First-principles data

According to r²SCAN, a (010)-cut slab of PdTi (about 11 Å thick (on the ordered crystal's own axes), with Pt for the outermost Pd) has a calculated band-gap energy of 0.0 eV.
According to HSE06, the MnMg4STe4(100) surface [I-4] (19.7 Å film) has an ionisation energy of 5.7 eV.
At the HSE12 level, the LiCN(010) surface [Pnma] (9.1 Å film) shows an E_vac − E_CBM of 1.2 eV.
According to r²SCAN, a sheet of MnAs2F12 has an ionisation energy of 8.6 eV.
According to HSE06+D3(BJ), a sheet of InSb2Te4 [R-3m] (2 layers) has a work function Φ of 4.6 eV.
According to PBEsol+SOC, Ni3Fe2 [C2/m] has a net magnetic moment μ of 1.4 Bohr magnetons per atom. In experiments on Fe0.4Ni0.6 (alloy, Fm-3m), the saturation moment per atom is 1.5 μB (magnetisation).
According to LDA, Pb at the Sc position (PbSc) in rock-salt ScN [Fm-3m] (1 in 16) (remark: doubtful: it includes the strain energy of another functional's geometry) has a ΔE_sub of 7.2 eV.
According to r²SCAN, a neutral Au vacancy in Pd5AuIn4 [P4/mmm] (40-atom cell) has a mean density of states in a window of roughly ±0.4 eV centred on E_F of 0.315 states/eV per atom.
According to PBEsol, InCu3Au2 [P-62m] has a B_0 of 139 GPa.
At the r²SCAN level, CdNa2STe [P3m1] shows a cell volume per atom of 26 Å^3/atom.
According to WC, Ag4TeS5 [I4/m] has a cell volume per atom of 19 Å^3/atom.
According to HSE06, W at the Si position (WSi) in hafnon (HfSiO4) (1 in 8) has a unit cell dimension a of 6.610 Å, a c lattice constant of 6.061 Å, a doped-site bond distance d_avg, averaged over the 4 nearest neighbours of 1.866 Å and a ΔV_atom/V_atom of 2.293 %.
According to HSE06, a neutral vacant O site (VO) in Ti8C4NO3 [R-3m] (32-atom cell) has a mean density of states in a window of roughly ±0.4 eV centred on E_F of 0.286 states/eV per atom.
According to r²SCAN, a neutral vacant Se site (VSe) in ThSiSe [I4/mmm] (30-atom cell) has a mean density of states in a window of roughly ±0.4 eV centred on E_F of 0.267 states/eV per atom.
At the PBEsol level, Pb2Ag5O6 [P-31m] shows a mean density of states in a window of roughly ±0.4 eV centred on E_F of 0.118 states/eV per atom.
According to PET-OMat-S (machine-learned potential), the CrCa2N3(100) surface [P-1] (9.4 Å film) has a γ_surf of 0.9 J/m^2.
According to r²SCAN, Zn3Cd2MgS6 [P3m1] has a unit cell dimension a of 3.944 Å and a c lattice constant of 19.53 Å.
According to PBEsol, NaAlSnPbO6 [R3] (remark: doubtful) has a static relative permittivity of 13.
At the HSE06 level, Zn5Au2Ca [Immm] shows a mean density of states in a window of roughly ±0.4 eV centred on E_F of 0.339 states/eV per atom.
At the PBEsol level, In at the Hg position (InHg) (site 3 of 5) in ZnHg5Te6 [P3m1] (1 in 15) shows a calculated HOMO-LUMO energy gap ΔE_HL of 0.000 eV.
According to r²SCAN, a neutral Te vacancy in NpSbTe [P4/nmm] (24-atom cell, from the pure elements) (remark: doubtful: it includes the strain energy of another functional's geometry) has an E_f of 2.9 eV.
According to MACE-MPA-0 (machine-learned potential), the InSc4GeC2(11-20) surface [P-6m2] (8.2 Å film) has a γ_surf of 1.3 J/m^2.
At the rMS-RPBEl level, the Sc2Y3(11-20) surface [R-3m] (3.4 Å film) shows a work function Φ of 2.8 eV.
At the HSE12s level, Ge at the Ni position (GeNi) in NiBa3O4 [R-3c] (1 in 4) shows a calculated largest energy gap near the Fermi level of 2.936 eV, a calculated HOMO-LUMO energy gap ΔE_HL of 2.936 eV, a M_tot per cell of 6 Bohr magnetons and a largest single-site spin moment (m_max) of 1.657 Bohr magnetons.